Computed values

MACE-MPA-0 (machine-learned potential) gives NbWMo [Fmm2, orthorhombic] a volume of 16.6 Å³ per atom.
r²SCAN predicts that NaCl-type gallium arsenide has a volume of 18.9 Å³ per atom. In experiments on GaAs (F-43m), the volume is 22.59 Å³/atom (diffraction).
MACE-MPA-0 (machine-learned potential) gives LaNiBN [P4/nmm] a volume of 13.2 Å³ per atom. As measured, it has a volume of 13.29 Å³/atom (diffraction).
PET-MAD-S 1.6 (machine-learned potential) predicts that SnSi2Ge3 [I-4m2] has a volume of 23.7 Å³ per atom.
GGA-PBEsol predicts that SnGe [Fmmm, orthorhombic] has a volume of 23.3 Å³ per atom.
GGA-PBE predicts that TiMoCS [P$\bar{6}$m2, hexagonal] has a volume of 12.7 Å³ per atom.
r²SCAN predicts that NaLiH$_2$ [P4/mmm, tetragonal] has a volume of 11.2 Å³ per atom.
PET-OMat-S+D3(BJ) (machine-learned potential) predicts that Ca$_2$TiMn$_2$O$_8$ [C2/m, monoclinic] has a volume of 12.0 Å³ per atom.
MACE-MPA-0 (machine-learned potential) gives rock-salt PbTe [Fm-3m] a volume of 35.4 Å³ per atom. When PbTe (Fm-3m) is measured, the volume is 33.60 Å³/atom (diffraction).
rev-vdW-DF2 gives SnSb$_2$Te$_4$ [R$\bar{3}$m, rhombohedral] a volume of 32.6 Å³ per atom. Experimentally, SnSb2Te4 (R-3m) has a volume of 31.94 Å³/atom (diffraction).
GGA-PBE gives Zr$_2$TiC$_3$ [Immm, orthorhombic] a volume of 12.1 Å³ per atom.
PW91 predicts that KScSn$_2$O$_6$ [Pmm2, orthorhombic] has a volume of 13.9 Å³ per atom.